With HISS, we obtain for triclinic Cu2InAlSeS3 (P1) a calculated direct gap E_g,dir of 2.574 eV and a hole conductivity effective mass (directional harmonic mean) of 0.576 m0. Calculations on tetragonal Ni2B (I4/mcm) (+1.2% uniaxial strain along [001]) with PBEsol yield a calculated band gap of 0.0 eV. As measured, unstrained Ni2B (I4/mcm) has a band gap of 0 eV (metallic, no gap). With DD-RSH-CAM, we obtain for orthorhombic ordered Hg0.25Zn0.75Te (Amm2) a calculated band gap of 1.6 eV. With rev-vdW-DF2, we obtain for NaIrS2 (P-3m1) a heat of formation of -0.8 eV/atom. Calculations on stannite Cu2ZnSnSe4 (-1% biaxial strain in the (110) plane) with HSE06 yield a calculated direct gap E_g,dir of 0.611 eV. In experiments on unstrained Cu2ZnSnSe4 (I-4), the band gap is 1.0 eV. With r2SCAN, we obtain for tetragonal In2PdNi (P4/mmm) (on the lattice of Mg2PdNi) (remark: without LO-TO splitting) a top zone-centre optical mode of 241 cm⁻¹. With LDA, we obtain for tetragonal CsZnTlCl4 (I4mm) a hole conductivity effective mass (directional harmonic mean) of 1.911 m0, a G_VRH of 6.57 GPa, a Hill Young's modulus E_H of 18.27 GPa, a C11 of 53.52 GPa and a C12 of 13.89 GPa. With HSE06, we obtain for EuRhGa (P4/nmm) a calculated band gap of 0.0 eV.